MACE-MPA-0 (machine-learned potential) predicts that YLuH6O6 in P-6 (remark: doubtful: the cell is unstable against strain in DFT) has an isotropic shear modulus μ (Hill approximation) of 23.84 GPa, a VRH Young's modulus of 64.57 GPa, a C11 of 89.72 GPa, a C12 of 45.71 GPa, a C13 of 68.17 GPa and a C33 of 175.5 GPa. PBE gives PdAg2Cu3Sn2 in Pm (-2.4% [100] uniaxial strain) (remark: doubtful) an E_strain of 2.045 meV/atom. PET-OMat-S (machine-learned potential) predicts that Rb2MnSe2 in Ibam (+2.4% biaxial strain in the (100) plane) has an atomic volume of 35.2 Å³/atom. As measured, unstrained Rb2MnSe2 (Ibam) has a volume of 33.13 Å³/atom (diffraction). r2SCAN+D3(BJ)-ATM+SOC predicts that ordered W0.25Mo0.75S2 in Pmm2 has a calculated direct gap Eg,dir of 1.440 eV.